Calculated properties

monoclinic Rh3Te4 (space group C2/m, #12) / GGA-PBE / net moment 0.00 μB per atom
Rb3Fe2O3(PO4) (space group Cm) / GGA-PBE / largest atomic moment 3.24 μB / magnetisation 0.00 T / lead of parallel spins over the best other order -614 meV per magnetic atom
rhombohedral GaBiO3 (space group R3c, #161) / HSE06 / theoretical band gap 4.30 eV
rhombohedral AlSc3O6 (space group R-3, #148) / r²SCANh / theoretical band gap 5.96 eV
PbSn2Br2F4 (space group Fmm2) / vdW-DF-cx / theoretical band gap 2.59 eV
trigonal CoCuF6 (space group P-31c, #163) / r²SCAN+U / energy of formation -1.89 eV per atom
hexagonal RuZr6As2 (space group P-62m, #189) / r²SCAN / net moment 0.00 μB per atom
trigonal Be2LiK3F8 (space group P-3m1, #164) / r²SCAN / energy of formation -3.33 eV per atom
orthorhombic VNaTeO6 (space group Imma, #74) / r²SCAN / energy of formation -1.75 eV per atom
monoclinic MnCaP2 (space group P21/m, #11) / r²SCAN / density 3.42 g/cm³ / cohesive energy 3.95 eV/atom / states at Fermi level 0.05 per eV per atom
orthorhombic BeLi2F4 (space group Pmn21, #31) / DD-r²SCANH / excess of the least direct gap over the band gap by DD-r2SCANH 0.00 eV
triclinic Zr2IBrCl2 (space group P-1, #2) / r²SCAN+rVV10 / theoretical band gap 0.67 eV
triclinic NH4PI4 (space group P-1, #2) / r²SCAN+D4 / energy of formation -0.29 eV per atom
orthorhombic CrCsF4 (space group Cmcm, #63) / r²SCAN+U / net moment 0.50 μB per atom
monoclinic FeO2 (space group P2/c, #13) / r²SCAN+U / volume 9.6 Å³ per atom [observed: FeO2 (P1): volume = 14.21 Å³/atom (diffraction)]
Ho4OsZn3 (space group P4/mmm) / r²SCAN / energy of formation -0.42 eV per atom
tetragonal PbMgBa (space group P4/nmm, #129) / r²SCAN / bulk modulus 31 GPa
monoclinic CrCsBrCl2 (space group Cc, #9) / r²SCAN+rVV10 / volume 27.9 Å³ per atom
tetragonal ULuO4 (space group I4/mcm, #140) / r²SCAN (remark: the magnetic order is undecided) / largest atomic moment 0.89 μB / magnetisation 0.16 T / lead of parallel spins over the best other order 0.0 meV per magnetic atom
trigonal Bi2K3Br9 (space group P321, #150) / r²SCAN+rVV10 / volume 37.2 Å³ per atom
hexagonal Gd2O3 / GGA-PBE / energy of formation -3.41 eV per atom [observed: Gd2O3 (Ia-3): formation enthalpy = -1819.6 kJ/mol (298.15 K)]
tetragonal ZrScLiO4 (space group P4322, #95) / r²SCAN / energy of formation -3.43 eV per atom
trigonal PdAg2Br6 (space group P-31m, #162), start: HSE06 / G₀W₀@HSE06 / least direct gap by G0W0 from HSE06 1.11 eV / excess of the least direct gap over the band gap by G0W0 from HSE06 0.37 eV
rhombohedral La2Ca3Si10 (space group R-3m, #166) / r²SCAN / energy of formation -0.48 eV per atom
GaOsO4 (space group P-421m) / r²SCAN / density 8.60 g/cm³ / cohesive energy 5.22 eV/atom
monoclinic FeCo2Sb3O12 (space group P21/c, #14) / r²SCAN+U / energy of formation -1.53 eV per atom
wurtzite MgTe / r²SCANh / volume 33.6 Å³ per atom [observed: volume = 32.42 Å³/atom (diffraction)]
trigonal KNaTeO3·3H2O (space group P31c, #159) / r²SCAN+rVV10 / volume 10.5 Å³ per atom [observed: volume = 11.12 Å³/atom (diffraction)]
monoclinic Hg4AgO4Cl (space group C2/c, #15) / r²SCAN+rVV10 / density 9.68 g/cm³ / cohesive energy 2.31 eV/atom
orthorhombic PdMnGe (space group Pnma, #62) / r²SCAN / volume 15.5 Å³ per atom [observed: PdMnGe (P-62m): volume = 15.17 Å³/atom (diffraction)]
trigonal Mn2CaP2 (space group P-3m1, #164) / r²SCAN / density 3.60 g/cm³ / cohesive energy 4.05 eV/atom
cubic CaPo (space group F-43m, #216) / r²SCAN / energy of formation -1.37 eV per atom